We ran HSE06 on KLuO₂ (potassium lutetium oxide) (space group No. 194) and found that its theoretical min. direct gap is 5.442 eV. When LaRu2Cu2C (space group P4/mmm) is calculated with LDA, the electronic density of states near the Fermi level (within about 0.2 eV) is 0.835 states/eV per atom. We ran r2SCAN on Rb₂VCl₃F (space group No. 71) (+1.6% uniaxial strain along [001]) (remark: not the ground state) and found that its maximum atom-resolved spin moment is 2.407 μ_B, its total energy per atom referenced to zero strain is 0.918 meV/atom and its tension-positive uniaxial stress is 0.706 GPa. We ran PBEsol on Mg₃Pt₆CoNi₂ intermetallic (space group No. 12) (remark: without LO-TO splitting) and found that its highest-frequency Γ mode without LO–TO splitting is 369 cm⁻¹. When Li₂AgPSe₂S₂ (space group No. 42) is calculated with HSE06, the theoretical band-gap energy is 2.77 eV. When Cd2ThS4 (space group Cmmm) is calculated with SevenNet-l3i5 (machine-learned potential) (remark: without LO-TO splitting), the highest-frequency Γ mode without LO–TO splitting is 278 cm⁻¹. We ran PET-OMat-S+D3(BJ) (machine-learned potential) on ordered CaTe₀.₂₅Se₀.₇₅ (space group No. 166) and found that its cell volume per atom is 26.7 Å³ per atom. When Ta₂Ti₃C₂N₃ (space group No. 156) is calculated with PBEsol, the electronic density of states near the Fermi level (within about 0.2 eV) is 0.753 states/eV per atom and the maximum atom-resolved spin moment is 0.183 μ_B. When TaV2Mo3 (space group Cmmm) is calculated with PET-MAD-S 1.6 (machine-learned potential), the incompressibility is 173 GPa. We ran LDA on MgZnO2 (space group P-6m2) (+1% biaxial strain in the (10-10) plane) and found that its theoretical band-gap energy is 1.30 eV. Experimentally, Mg0.5Zn0.5O (alloy) has a band gap of 4.5 eV (film, metastable solid solution). We ran r2SCAN on NiSn4 (space group I4/mmm) (+2.4% biaxial strain in the (001) plane, other dimensions held) and found that its electronic density of states near the Fermi level (within about 0.2 eV) is 0.493 states/eV per atom, its total energy per atom referenced to zero strain is 13.42 meV/atom and its mean in-plane stress σ∥ (positive = tensile) is 3.487 GPa. We ran HSE06 on NaMgZnBO₃Br₂ (space group No. 146) and found that its theoretical min. direct gap is 5.366 eV. We ran PBEsol on BaTiP2O8 (space group P-3m1) and found that its theoretical band-gap energy is 2.47 eV. In experiments on BaTiP2O8 (phase not stated), the band gap is 3.8 eV (298 K). We ran LDA on GaAlPN (space group No. 25) and found that its vt (polycrystal) is 4.067 km/s and its Debye temperature from elastic constants is 548.4 K. We ran HSE06 on TiV₂SiC₄ (space group No. 156) (on the lattice of TiMo2SiC4) (remark: without LO-TO splitting) and found that its highest-frequency Γ mode without LO–TO splitting is 693 cm⁻¹. We ran r2SCAN+SOC on InZnAs₂ (indium zinc arsenide) (space group No. 10) and found that its theoretical band-gap energy is 0.00 eV. We ran PBEsol on Nb₃Ta₂Mo intermetallic (space group No. 38) and found that its lowest ω_opt(Γ) (< 0 if imaginary) is 121.7 cm⁻¹, its electron-phonon coupling constant λ is 0.834 and its electron mean free path (EMFP) at room temperature is 3.848 nm. When BeCdSn2As4 (space group I-4) is calculated with r2SCAN, the Debye temperature from elastic constants is 283.5 K. We ran PET-OMat-S (machine-learned potential) on ScHfAl intermetallic (space group No. 129) and found that its lowest ω_opt(Γ) (< 0 if imaginary) is 70.63 cm⁻¹. When monoclinic AgCNS (at 12 GPa) is calculated with r2SCAN (remark: without LO-TO splitting), the highest-frequency Γ mode without LO–TO splitting is 2223 cm⁻¹. When AgCNS (C2/c) at ambient pressure is measured, the highest zone-centre phonon is 2150 cm⁻¹ (powder, Raman). We ran DD-r2SCANH on LiTlCl₂ (lithium thallium chloride) (space group No. 63) and found that its theoretical min. direct gap is 5.963 eV. We ran LDA on ordered Cs₀.₂₅Rb₀.₇₅I₂ (space group No. 8) and found that its theoretical min. direct gap is 1.217 eV. When Rb2CaCdAs2 (space group P-4m2) is calculated with r2SCAN, the electron effective mass is 0.14 mₑ. When MgY₂GeN₄ (space group No. 121) is calculated with G0W0+BSE, the BSE refractive index at 589 nm is 2.516. We ran HSE06 on Ga₃AlP₂As₂ (space group No. 156) (+1.6% uniaxial strain along [1-100]) and found that its theoretical band-gap energy is 1.69 eV. When CaHfIrAl intermetallic (space group No. 216) is calculated with BEEF-vdW, the imaginary part of the refractive index at 193 nm is 2.230. We ran HSE06 on In4AlP4As (space group Imm2) (-1.5% biaxial strain in the (010) plane) and found that its longest Al bond length in the first coordination shell is 2.466 Å and its strain perpendicular to the (010) plane is 1.052 %. When MgIn₂SeS₃ (space group No. 1) (+3.6% uniaxial strain along [100], other dimensions held) is calculated with MGGAC, the theoretical band-gap energy is 2.80 eV. When CuAgHgSiTe₄ (space group No. 82) is calculated with HSE06, the cell volume per atom is 29.9 Å³ per atom. When Ag2HgSiO4 (space group I-42m) is calculated with r2SCAN+rVV10, the electronic density of states near the Fermi level (within about 0.2 eV) is 0.200 states/eV per atom. We ran HSE06 on AuAl intermetallic (space group No. 198) (on the lattice of PtAl) and found that its theoretical band-gap energy is 0.00 eV. Experimentally, unstrained AuAl (monoclinic B31, P21/m) has a band gap of 0 eV (metallic, no gap). We ran PET-MAD-S 1.6 (machine-learned potential) on Cs3RbAu2AsP (space group Pm) (remark: without LO-TO splitting) and found that its highest-frequency Γ mode without LO–TO splitting is 282 cm⁻¹.